| Compound | Symmetry | Case | Functional | Remark | Incompressibility [GPa] | experiment |
|---|---|---|---|---|---|---|
| AlB2-type vanadium diboride | P6/mmm, hexagonal | - | DFT (LDA) | - | 316 | bulk modulus = 262 GPa (high-pressure X-ray diffraction) |
| LiTCB (LiBC₄N₄) | P4̄3m, cubic | - | WC | - | 29 | - |
| Sc₃RhIr₂Ge₃ | Amm2, orthorhombic | - | SevenNet-l3i5 (machine-learned potential) | - | 144 | - |
| Re7Fe | Fm-3m | - | DFT (r2SCAN) | doubtful | 346 | - |
| PbSr4O5 | C2/m | - | PET-MAD-S 1.6 (machine-learned potential) | - | 92 | - |
| Ag₂CuInS₄ | I4̄2m, tetragonal | - | PET-OMat-S (machine-learned potential) | - | 61 | - |
| Ta₂Cr₃Ni | R3̄m, rhombohedral | - | PET-OMat-S (machine-learned potential) | - | 217 | - |
| RuPN | Cm, monoclinic | - | PET-OMat-S (machine-learned potential) | - | 229 | - |
| CaGd₃Se₄ | Cmmm, orthorhombic | - | DFT (r2SCAN) | not the ground state | 72 | - |
| TiMo7 | Cmmm | - | SevenNet-l3i5 (machine-learned potential) | - | 242 | - |
| In7AsSb6 | I-4m2 | - | PET-OMAD-S (machine-learned potential) | - | 45 | - |
| CaRhFeP₂ | I4̄m2, tetragonal | - | DFT (PBEsol) | - | 133 | - |
| CrGaB₂O₆ | R3̄, rhombohedral | - | DFT (PBEsol) | - | 207 | - |
| Mo3InC2 | P63/mmc | - | DFT (r2SCAN) | - | 210 | - |
| KBaSb | F-43m | - | CAM-B3LYP | - | 21 | - |
| Cr₆AlSi | P4/mmm, tetragonal | - | PET-OMat-S (machine-learned potential) | - | 151 | - |
| TiIn₂AlO₆ | R3, rhombohedral | - | CHGNet 0.3.0 (machine-learned potential) | - | 140 | - |
| Cr₃Mn₄ | I4/mmm, tetragonal | - | MEAM (force field) | - | 152 | - |
| 1T-zirconium(IV) selenide | - | pressure: 0.5 GPa | HSE06+D3(BJ) | - | 47 | - |
| Cs₂RbCoO₆ | Fm3̄m, cubic | - | PET-OMat-S (machine-learned potential) | - | 23 | - |
| Y₄AgAl₃ | Pmm2, orthorhombic | - | PET-OMat-S (machine-learned potential) | - | 58 | - |
| LaHfSbO₆ | P312, trigonal | - | SevenNet-0 (machine-learned potential) | - | 126 | - |
| TaNi₂Mo₈ | C2/m, monoclinic | - | DFT (PBEsol) | - | 255 | - |
| LaAuZnBi₂ | P3m1, trigonal | - | PET-OMat-S (machine-learned potential) | - | 41 | - |